First-principles data

PET-OMAD-S (machine-learned potential) gives B2 CoGa (at 9 GPa) a longitudinal speed of sound in a polycrystal of 5.782 km/s, a transverse speed of sound in a polycrystal of 2.780 km/s and an elastic Debye temperature of 419.0 K.

r2SCAN+SOC gives NbWMo3 (space group #63) (remark: doubtful: it includes the strain energy of another functional's geometry) a formation energy of -0.08 eV/atom.

PBEsol+DMFT predicts that Ti2NP (space group #194) has a largest lasting moment of a d shell in the paramagnet of 0.040 μB, a largest instantaneous moment of a d shell of 1.545 μB and a mass enhancement of the quasiparticles of 1.165.

r²SCAN predicts that MgV2O6 (space group #12) (uniaxial strain ∥ [100]: -2.4%) (remark: doubtful: a label or description may not fit the structure that was computed) has a static dielectric constant of 11.6.

MS-B86bl gives Ta2ZrSi6 (space group #21) a density of states within about 0.2 eV of the Fermi level of 0.210 states/eV per atom.

r²SCAN predicts that Na3Sr3AsSb2 (space group #189) (at 1.5 GPa) has a static dielectric constant of 14.0.

In the lab, BeS (F-43m) shows a band gap of 5.5 eV. PBEsol+D3 gives BeS (space group #129) a calculated band gap of 2.84 eV.

LAK predicts that InZn2Sn (space group #225) has a volume of 23.0 Å³/atom.

HSE gives Mg4SnSe2Te3 (space group #160) (ε_biax = -2% in the (0001) plane) a calculated band gap of 0.35 eV.

PET-MAD-S 1.6 (machine-learned potential) gives Al6P2As3Sb (space group #156) (remark: without LO-TO splitting) a highest zone-center phonon frequency of 448 cm-1.

Experimentally, unstrained GaTe (C2/m) has a volume of 29.94 Å³/atom (diffraction). r2SCAN+D3(BJ) predicts that beta-GaTe (uniaxial strain ∥ [1-100]: +1.2%) has a volume of 30.7 Å³/atom.

MACE-MPA-0 (machine-learned potential) predicts that TiVSi (space group #129) (uniaxial strain ∥ [100]: +2%) has a volume of 14.3 Å³/atom.

WC predicts that LiTaOsGe (space group #216) (lattice fixed to that of LiTaOsSi) has a calculated band gap of 0.49 eV.

GGA-PBEsol predicts that MgPbHg2S4 (space group #8) has a density of 5.986 g/cm³, a mean distance to the nearest neighbour of 2.521 Å, a lattice constant a of 14.10 Å, a lattice constant b of 4.159 Å, a lattice constant c of 7.412 Å and a β of the conventional cell of 103.7 °.

r²SCAN predicts that Sn2S (space group #194) has a lowest optical phonon at the zone centre (negative if imaginary) of -60.53 cm⁻¹.

B1WC gives Ca2CN2F2 (space group #164) a calculated smallest direct gap of 5.399 eV.

vdW-DF-cx gives CaPdAl6 (space group P4/mmm) (-1.6% biaxial strain in the (001) plane) a density of states within about 0.2 eV of the Fermi level of 0.299 states/eV per atom and a mean in-plane stress, positive in tension of -1.576 GPa.

HISS predicts that 4H hexagonal Ag (uniaxial strain ∥ [11-20]: -1.2%) has a lowest optical phonon at the zone centre (negative if imaginary) of 42.67 cm⁻¹.

GGA-PBEsol predicts that VPd (space group #51) has a longest distance from Pd to its first shell of neighbours of 2.750 Å.

r²SCAN predicts that Li2CdSiSe2STe (space group #8) (ε_biax = +2.4% in the (001) plane) (remark: without LO-TO splitting) has a highest zone-center phonon frequency of 480 cm-1.

GW (G0W0@PBEsol) predicts that ordered AlAs0.25P0.75 (space group #156) has a calculated band gap of 2.36 eV.

HISS predicts that Ni5Tl (space group #65) (remark: doubtful: the cell isn't fully relaxed) has a volume of 13.5 Å³/atom.

B3PW91 predicts that RbMgInBr6 (space group #149) has a calculated band gap of 4.31 eV.

GGA-PBEsol gives CdSnPAs (space group #24) (ε_biax = +1% in the (100) plane) a calculated band gap of 0.00 eV.

HSE predicts that Zn2GaAl (space group C2/m) (at 12 GPa) (remark: without LO-TO splitting) has a highest zone-center phonon frequency of 306 cm-1.

GGA-PBEsol predicts that V6Mo (space group #148) has a volume of 13.3 Å³/atom.

r²SCAN gives CaGeS2 (space group #6) (lattice fixed to that of CaGeSe2) a calculated smallest direct gap of 1.201 eV.

HSE predicts that Sc2ZnGeN4 (space group #82) has a lattice constant a of 4.685 Å, a lattice constant c of 9.368 Å, a density of 4.586 g/cm³ and a mean distance to the nearest neighbour of 1.955 Å.

r²SCAN gives Ba2ScBiO6 (space group #148) (ε_biax = -2% in the (0001) plane) (remark: without LO-TO splitting) a highest zone-center phonon frequency of 744 cm-1.

HSE predicts that In2PdNi (space group P4/mmm) (+2.25% shear strain between [001] and [100]) has a density of states within about 0.2 eV of the Fermi level of 0.324 states/eV per atom, a mean Fermi velocity of 9.500 10⁵ m/s, an energy relative to the unstrained cell of 1.704 meV/atom and a shear stress of 1.362 GPa.

optB86b-vdW+U predicts that V3SnO8 (space group #71) has a largest spin moment on one atom of 1.062 μB.

r²SCAN gives Ga2AlAs2Sb5 (space group #160) a density of 5.113 g/cm³, a mean distance to the nearest neighbour of 2.671 Å, a lattice constant a of 4.676 Å, a lattice constant c of 47.61 Å and a mean distance from the As site to its 4 nearest neighbours of 2.695 Å.